First-principles data

* orthorhombic iron(III) oxyhydroxide in Cmc21: r²SCAN+U+rVV10 volume 9.6 Å³/atom; vs observed: FeO(OH) (Pnma): volume 8.55 Å³/atom (298 K, diffraction)
* hexagonal barium palladium antimonide BaPdSb in P63/mmc: r2SCAN shear modulus 21 GPa, Young's modulus 57 GPa
* Na3LaMn3O3(AsO4)3 in P63/m: r²SCAN+U density 4.22 g/cm³, energy above competing phases -19 meV/atom
* RbBi2CuTe3Se in Cmcm: a learned potential, which relaxed it where DFT didn't volume, as a learned potential alone relaxes it 31.90 Å³ per atom, formation energy, as a learned potential alone relaxes it -0.382 eV per atom, energy above rivals, as a learned potential alone relaxes it 60 meV per atom